Computed values

## La5Ag (P4/mmm, no. 123)
HSE06 results
bulk modulus K: 26 GPa

## IrAlCu2 (P4mm, no. 99)
PBEsol results
bulk modulus K: 194 GPa

## Fe6CoNi2Si3 (Imm2)
SevenNet-0 (machine-learned potential) results
bulk modulus K: 178 GPa

## MgAgZn2 (I4/mmm, no. 139)
HSE06 results
bulk modulus K: 66 GPa

## KRbI2BrCl (P1, no. 1)
PBEsol results
bulk modulus K: 11 GPa

## Sc5GaN6 (Pmmm, no. 47)
PBEsol results
bulk modulus K: 213 GPa

## Ag2ZnSnSTe3 (Cm, no. 8)
PET-OMat-S (machine-learned potential) results
bulk modulus K: 41 GPa

## Be2Si2P3Bi (C2, no. 5)
N12 results
bulk modulus K: 90 GPa

## Zn6S3Te2Se (C2)
PBEsol results
bulk modulus K: 64 GPa

## SrHfNb2O8 (C2/m, no. 12)
CHGNet 0.3.0+D3(BJ) (machine-learned potential) results
remark: doubtful: it relaxed to a cell whose proportions differ from the given one's by over 8%
bulk modulus K: 39 GPa

## FrCs3Br4 (Cmmm)
PET-MAD-S 1.6 (machine-learned potential) results
bulk modulus K: 10 GPa

## GaB3As2PSb (Cm, no. 8)
LDA results
bulk modulus K: 114 GPa

## Pb2Ge3Si3 (Amm2, no. 38)
SevenNet-0 (machine-learned potential) results
remark: doubtful: it relaxed to a cell whose proportions differ from the given one's by over 8%
bulk modulus K: 52 GPa

## BeZn3S4 (P3m1, no. 156)
PBEsol results
bulk modulus K: 82 GPa

## YTaB4 (P6/mmm, no. 191)
PET-OMat-S (machine-learned potential) results
bulk modulus K: 216 GPa

## Ta2VCo2Ru (C2/m, no. 12)
MACE-MPA-0 (machine-learned potential) results
bulk modulus K: 241 GPa

## PbScO2F (P2_1/m, no. 11)
PBEsol results
bulk modulus K: 45 GPa

## CsAlH2 (Cmcm, no. 63)
PET-OMat-S (machine-learned potential) results
bulk modulus K: 15 GPa

## Sb2Te2Se (P2_1/m, no. 11)
PBEsol results
bulk modulus K: 35 GPa
experiment: Sb2Te2Se (R-3m): bulk modulus 44 GPa (powder, high-pressure X-ray diffraction)

## MgGa2GeN4 (I-4, no. 82)
PBEsol results
bulk modulus K: 173 GPa

## FrCs3Br4Cl4 (Amm2, no. 38)
PBEsol results
bulk modulus K: 9 GPa

## Sr2RuRhSi2 (P-4m2)
PET-MAD-S 1.6 (machine-learned potential) results
bulk modulus K: 52 GPa

## CsHgInI6 (P312, no. 149)
PET-MAD-S 1.6 (machine-learned potential) results
bulk modulus K: 12 GPa

## YHI2 (P6_3/mmc, no. 194)
optB88-vdW results
bulk modulus K: 29 GPa

## CsScSe2 (R-3m, no. 166)
SevenNet-l3i5 (machine-learned potential) results
bulk modulus K: 37 GPa

## Sn6O (P-31m)
GFN1-xTB (tight binding) results
bulk modulus K: 185 GPa

## LaNi2In2B (P4/mmm, no. 123)
PET-OMat-S (machine-learned potential) results
bulk modulus K: 100 GPa

## W6Al2GaC3 (Cm, no. 8)
PBEsol results
bulk modulus K: 239 GPa

## ZrCuPdAl (F-43m)
PBEsol results
bulk modulus K: 154 GPa

## Sc4BiSb3Te4 (I4mm)
PET-OMat-S (machine-learned potential) results
bulk modulus K: 51 GPa

## La2P (I4_1/amd, no. 141)
GAM results
bulk modulus K: 36 GPa

## SrCu3Ga (I4mm, no. 107)
MACE-MPA-0 (machine-learned potential) results
bulk modulus K: 53 GPa